First-principles data

## lanthanum diselenide (Immm), +2.25% isotropic strain within the (010) plane
r2SCAN+D3(BJ)-ATM results
mean atomic volume: 30.2 Å3/atom

## barium indium oxide Ba₃In₂O₆ (I4/mmm)
MACE-MPA-0 (machine-learned potential) results
mean atomic volume: 18.1 Å3/atom
measured: volume = 17.33 Å³/atom (diffraction)

## Cu3ZnAl2 (P4/mmm)
DFT (PBEsol) results
mean atomic volume: 12.7 Å3/atom

## BeHg₃S₂Se₂ (Fmm2), -1% isotropic strain within the (001) plane
vdW-DF-cx results
mean atomic volume: 23.8 Å3/atom

## zirconium molybdenum carbide ZrMo₃C₄ (I4/mmm)
GAM results
mean atomic volume: 10.7 Å3/atom

## scandium indium gallium nitride ScInGaN₃ (P3m1), +1.5% [0001] uniaxial strain
DFT (PBEsol) results
mean atomic volume: 11.1 Å3/atom

## O3-lithium cobalt oxide, +2.4% [11̄00] uniaxial strain
SCAN+rVV10 results
mean atomic volume: 8.0 Å3/atom
measured: unstrained LiCoO2 (R-3m): volume = 8.06 Å³/atom (diffraction)

## intermetallic Ba₂Au₂Sn (Immm)
r2SCAN+SOC results
mean atomic volume: 30.3 Å3/atom

## Ta2Sn2S7Se (P3m1)
HSE06+D3(BJ) results
mean atomic volume: 20.1 Å3/atom

## CaAgSeCl (R3̄m)
rVV10 results
mean atomic volume: 24.8 Å3/atom

## sodium zinc arsenide NaZnAs (P6̄m2)
PBEsol+D3(BJ) results
mean atomic volume: 21.1 Å3/atom

## magnesium titanium nitride MgTi₃N (Pm3̄m)
DFT (r2SCAN) results
mean atomic volume: 14.6 Å3/atom

## ordered Cd₀.₇₅Zn₀.₂₅Se (Amm2)
PET-OMat-S (machine-learned potential) results
mean atomic volume: 28.3 Å3/atom

## rubidium niobate (R3m)
PET-OMAD-S (machine-learned potential) results
mean atomic volume: 13.4 Å3/atom
measured: RbNbO3 (P-1): volume = 17.27 Å³/atom (diffraction)

## intermetallic Mg₃La (Pm3̄m)
DFT (r2SCAN) results
mean atomic volume: 28.2 Å3/atom
measured: Mg3La (Fm-3m): volume = 26.16 Å³/atom (diffraction)

## potassium aurate (C2/m)
optB86b-vdW results
mean atomic volume: 16.6 Å3/atom
measured: KAuO2 (Pmmm): volume = 15.75 Å³/atom (diffraction)

## ordered Mg₀.₂₅Cd₀.₅Hg₀.₂₅Te (P3m1)
r2SCAN+D3(BJ) results
mean atomic volume: 34.4 Å3/atom

## lanthanum iridium phosphide LaIrP (P6₃/mmc)
WC results
mean atomic volume: 20.3 Å3/atom

## tungsten tantalum boride W₂TaB₂ (P4/mbm)
DFT (PBEsol) results
mean atomic volume: 11.7 Å3/atom

## Mg2CdHgSe4 (I-4)
MACE-MPA-0 (machine-learned potential) results
mean atomic volume: 28.8 Å3/atom

## RbAgNa₂SeS (Imm2)
vdW-DF2 results
mean atomic volume: 28.0 Å3/atom

## intermetallic BaRhIrGa₂ (I4̄m2)
DFT (PBEsol) results
mean atomic volume: 19.8 Å3/atom

## fluorite zirconia
DFT (PBEsol) results
mean atomic volume: 10.8 Å3/atom
measured: volume = 11.34 Å³/atom (diffraction)

## NaAlP2Se6 (C2)
PET-MAD-S 1.6+D3(BJ) (machine-learned potential) results
mean atomic volume: 24.0 Å3/atom